Computed values

Compound, Space group, Case, Method, Remark, Result, expt.
hexagonal Pd2Bi, P-62m, "(10-10) surface, slab thickness = 20.0 Å", HSE06, -, calculated energy gap 0.00 eV, "bulk Pd2Bi (B8_1, P63/mmc): band gap = 0 eV (a metal, no gap)"
rhombohedral ordered Ga0.125Al0.875As0.5Sb0.5, R3m, "neutral Al_As (site 4 of 4), supercell of 48 atoms", r2SCAN, "doubtful: the moment doesn't fit the electron count, so bands are partly filled on this k-mesh", net spin magnetisation per cell 1.75 Bohr magnetons; largest local magnetic moment (spin contribution) 0.133 Bohr magnetons, -
ilmenite ZnSnO3, -, "Pt_Zn, on 1 of 8 sublattice sites", HSE06, -, calculated largest gap near EF 1.355 eV; calculated energy of the lowest unoccupied state relative to the highest occupied state 1.355 eV, "undoped ZnSnO3 (R-3): optical gap = 3.7 eV (at an unstated temperature, by optical absorption)"
monoclinic SnTe5, P2/m, "(100) surface, slab thickness = 21.9 Å", r2SCAN+D3(BJ)-ATM, -, surface energy 0.36 J m-2, -
tetragonal WRu4Al3, I4/mmm, "neutral Al_W, supercell of 32 atoms", r2SCAN, -, mean density of states in a window of roughly ±0.4 eV centred on EF 0.457 states/eV per atom, -
trigonal ordered Mg1.5Zn0.5SiO4, P-3m1, "In_Si, on 1 of 6 sublattice sites", r2SCAN, doubtful, ΔE_sub 7.45 eV, -
B1 BaO, -, -, r2SCAN+D3(BJ), -, mh* (harmonic average over directions) 0.995 m0, -
LaNi2GeN, Cmcm, -, PET-OMat-S (machine-learned potential), -, average volume per atom 14.8 Å³/atom, -